Simulation summary

* Ga4NAsPSb in C2: HSE06 mixing enthalpy with respect to I-42m Ga4NAs2Sb and I-42m Ga4NP2Sb 0.179 meV/atom
* KNa2Cu3P2 in R-3m: HSE06 calculated maximum bandgap in the neighbourhood of the Fermi energy 1.284 eV, calculated occupied-unoccupied gap 1.284 eV
* Pd3PtAu2Zn2 in I4mm, no. 107: PBEsol density of electronic states g(E) within roughly 0.4 eV on either side of the Fermi level 0.333 states/eV per atom, mixing enthalpy with respect to P4/mmm Pd2AuZn and P4/mmm Pt2AuZn -2.516 meV/atom
* Li2CuTaTe4 in P-42m, no. 111: HSE06 (remark: doubtful) harmonic mean of the directional hole effective masses 0.910 mₑ
* Cd4ZnO5 in R3m, no. 160, gallium dopant on a zinc site (Ga_Zn), 1/4 substitution: r2SCAN cell length a 3.485 Å, cell parameter along the c axis 43.84 Å, ⟨d⟩ from the doped site to its 4 NNs 1.916 Å, relative change in mean atomic volume 0.179 %
* Ca2AgAuAs2, slab cut parallel to the (11-20) plane, ~9 Å thick: r2SCAN VBM depth below vacuum 4.18 eV
* MgTi3O6 in R-3, (11-20) surface, 10.3 Å film: PBEsol VBM depth below vacuum 4.07 eV
* Cs2KMoCl6 in Fm-3m, no. 225: r2SCAN V/N 31.7 Å³/atom
* AgSbS2 in P-1, no. 2: BLYP calculated maximum bandgap in the neighbourhood of the Fermi energy 1.410 eV, calculated occupied-unoccupied gap 1.410 eV; vs expt.: AgSbS2 (miargyrite, monoclinic, Cc): band gap = 1.72 eV (powder, diffuse reflectance spectroscopy)
* Mg2RuPt9 in P4/mmm, no. 123, silver dopant on a platinum site (Ag_Pt) (site 3 of 4), 1/18 substitution: r2SCAN+SOC ΔE_sub 0.64 eV
* CaAg2SnS4 in I-42m, (100) surface, 9.2 Å film: PBEsol calculated E_gap 1.44 eV
* LiBa2AlS4 in P21/m, no. 11, (100) facet, 13.7 Å thick film: HSE06 VBM depth below vacuum 5.85 eV